Simulation summary

Calculations on NiTi2O5 in Cmcm with hybrid DFT (HSE06) yield a computed minimum vertical gap between the valence and conduction bands of 3.40 eV, a density of 4.34 g/cm³ and an energy above the convex hull of competing phases of 25 meV atom⁻¹.
Calculations on gamma-copper monobromide in F-43m with hybrid DFT (HSE06) yield a computed minimum vertical gap between the valence and conduction bands of 2.22 eV. In the lab, it shows a band gap of 3.08 eV (γ, cubic, direct, at low temperature).
With hybrid DFT (HSE06), we obtain for Ga2O3 in Ia-3 a computed minimum vertical gap between the valence and conduction bands of 4.45 eV, a density of 6.27 g/cm³ and an energy above the convex hull of competing phases of 40 meV atom⁻¹. As measured, Ga2O3 (corundum, R-3c) has a density of 6.44 g/cm³ (calculated from unit cell). As measured, Ga2O3 (β, C2/m) has a smallest direct gap of 4.9 eV (ARPES).
With hybrid DFT (HSE06), we obtain for LiSrCaMg2ScN4 in P21/m a computed minimum vertical gap between the valence and conduction bands of 2.27 eV and a computed band gap with SOC of 2.26 eV.
Calculations on Cs3AsS4 in Pnma with hybrid DFT (HSE06) yield a computed minimum vertical gap between the valence and conduction bands of 3.47 eV.
Calculations on BeSnAs2 in Pna21 with hybrid DFT (HSE06) yield a computed minimum vertical gap between the valence and conduction bands of 1.25 eV and a computed band gap with SOC of 1.00 eV.
With hybrid DFT (HSE06), we obtain for AlPaCl8 in I-4 a computed minimum vertical gap between the valence and conduction bands of 4.02 eV.
With DFT (r2SCAN), we obtain for Yb2LuNbO6 in P2_1/c a computed minimum vertical gap between the valence and conduction bands of 0.39 eV.
With HSEsol, we obtain for KLaMgTeO6 in I-4 a computed minimum vertical gap between the valence and conduction bands of 4.86 eV, a computed band gap with SOC of 4.86 eV, a density of 5.85 g/cm³ and an energy above the convex hull of competing phases of 0 meV atom⁻¹.
With DFT (r2SCAN), we obtain for Sc2GeO5 in P-1 a computed minimum vertical gap between the valence and conduction bands of 4.52 eV.
Calculations on copper(II) metavanadate (CuV2O6) in P-1 with hybrid DFT (HSE06) yield a computed minimum vertical gap between the valence and conduction bands of 3.79 eV, a density of 3.67 g/cm³ and an energy above the convex hull of competing phases of 2 meV atom⁻¹.
Calculations on CsLu2CuTeSe3 in Cmcm with hybrid DFT (HSE06) yield a computed minimum vertical gap between the valence and conduction bands of 1.50 eV and a computed band gap with SOC of 1.27 eV.
Calculations on Pb2InTe2Br in Cmcm with r²SCAN+rVV10 yield a computed minimum vertical gap between the valence and conduction bands of 0.22 eV.
With hybrid DFT (HSE06), we obtain for NiPdF8 in C2 a computed minimum vertical gap between the valence and conduction bands of 2.67 eV.
Calculations on Se4N4 in C2/c with hybrid DFT (HSE06) yield a computed minimum vertical gap between the valence and conduction bands of 2.74 eV and a computed band gap with SOC of 2.73 eV.
With hybrid DFT (HSE06), we obtain for Ga2Ge2SeS in R3m a computed minimum vertical gap between the valence and conduction bands of 0.94 eV and a computed band gap with SOC of 0.83 eV.
With hybrid DFT (HSE06), we obtain for ammonium beryllium borate fluoride (NH4Be2(BO3)F2) in R3 a computed minimum vertical gap between the valence and conduction bands of 8.09 eV. In experiments on NH4Be2(BO3)F2 (R32), the optical gap is 8.12 eV (UV absorption edge).
With hybrid DFT (HSE06), we obtain for Pb4HfTi3O16 in P2/c a computed minimum vertical gap between the valence and conduction bands of 2.33 eV and a computed band gap with SOC of 2.33 eV.
Calculations on CaBi4Ti4O15 in Cmc21 with hybrid DFT (HSE06) yield a computed minimum vertical gap between the valence and conduction bands of 4.04 eV. Measurements on it find a band gap of 3.36 eV.
Calculations on Al2H6B3C3P5O20 in Cc with hybrid DFT (HSE06) yield a computed minimum vertical gap between the valence and conduction bands of 6.56 eV, a density of 2.32 g/cm³ and an energy above the convex hull of competing phases of 40 meV atom⁻¹.
With r²SCAN+rVV10, we obtain for Bi2MgTe4 in R-3m a computed minimum vertical gap between the valence and conduction bands of 1.03 eV.
Calculations on Li6Bi8O22(O2) in P-1 with hybrid DFT (HSE06) yield a computed minimum vertical gap between the valence and conduction bands of 1.96 eV and a computed band gap with SOC of 1.95 eV.
With hybrid DFT (HSE06), we obtain for Na3Ga3Te2O12 in P2 a computed minimum vertical gap between the valence and conduction bands of 4.35 eV.
Calculations on Aurivillius-phase strontium bismuth tantalum oxide in Cmc2_1 with hybrid DFT (HSE06) yield a computed minimum vertical gap between the valence and conduction bands of 3.78 eV and a computed band gap with SOC of 3.77 eV. As measured, it has a band gap of 3.94 eV (photoconductivity).
With hybrid DFT (HSE06), we obtain for WMoS4 in P-6m2 a computed minimum vertical gap between the valence and conduction bands of 1.84 eV and a computed band gap with SOC of 1.26 eV. As measured, WMoS4 (alloy, P63/mmc) has a smallest direct gap of 1.92 eV (80 K, reflectance) and a band gap of 1.4 eV (photoluminescence at ambient conditions).
With hybrid DFT (HSE06), we obtain for Be4ZrN4 in Cmcm a computed minimum vertical gap between the valence and conduction bands of 3.86 eV.
Calculations on h-boron nitride with HSE06+D3 yield a computed minimum vertical gap between the valence and conduction bands of 6.07 eV and a density of 2.33 g/cm³. In the lab, it shows a density of 2.25 g/cm³ (graphite-like, crystal specific gravity). In the lab, BN (hexagonal (h-BN), P63/mmc) shows a smallest direct gap of 6.4 eV (film, 300 K, photocurrent spectroscopy).
With hybrid DFT (HSE06), we obtain for PbTa7O19 in P2 a computed minimum vertical gap between the valence and conduction bands of 2.16 eV.
Calculations on In2HfO5 in Pnma with hybrid DFT (HSE06) yield a computed minimum vertical gap between the valence and conduction bands of 3.17 eV and a computed band gap with SOC of 3.12 eV.
Calculations on CsTeO3F in P21/c with hybrid DFT (HSE06) yield a computed minimum vertical gap between the valence and conduction bands of 4.52 eV and a computed band gap with SOC of 4.51 eV.
With hybrid DFT (HSE06), we obtain for WMo2Te6 in Cmcm a computed minimum vertical gap between the valence and conduction bands of 1.33 eV and a computed band gap with SOC of 1.09 eV.
With hybrid DFT (HSE06), we obtain for CuInZrSe3 in Cmcm a computed minimum vertical gap between the valence and conduction bands of 0.57 eV and a computed band gap with SOC of 0.57 eV.